Computed values

| formula | symmetry | method | remark | ΔHf [eV/atom] | measured |
|---|---|---|---|---|---|
| Mg2Cd2CaZnO6 | Cm | MACE-MPA-0+D3(BJ) (machine-learned potential) | - | -2.08 | - |
| Sr2BiNbO6 | P4/mmm | DFT-LDA | doubtful: it includes the strain energy of another functional's geometry | -2.60 | - |
| AuSbSSe | R3m | LAK | - | -0.18 | - |
| Ge2SbTe2I3 | Cmcm | r2SCAN+rVV10 | doubtful: it includes the strain energy of another functional's geometry | -0.25 | - |
| SnZr2CGe2 | I-4m2 | DFT (PBE) | doubtful: it includes the strain energy of another functional's geometry | 0.01 | - |
| GaScN2 | P-3m1 | PET-OMAD-S (machine-learned potential) | - | -1.12 | - |
| DyRe2Fe10 | Immm | DFT (PBE) | - | -0.04 | - |
| AuBr (gold(I) bromide) | P4_2/ncm | optB88-vdW | doubtful: it includes the strain energy of another functional's geometry | -0.29 | formation enthalpy = -0.07255 eV/atom (powder, 298.15 K, evaluated thermochemical table) |
| TiSSe | P3m1 | DFT (PBEsol) | doubtful: it includes the strain energy of another functional's geometry | -1.30 | - |
| zinc-blende SiGe | F-43m | LAK | doubtful: it includes the strain energy of another functional's geometry | 0.05 | - |
| Hf2CGe | Imm2 | DFT (PBEsol) | - | -0.23 | - |
| TiRuP | P-62m | revPBE | - | -0.99 | - |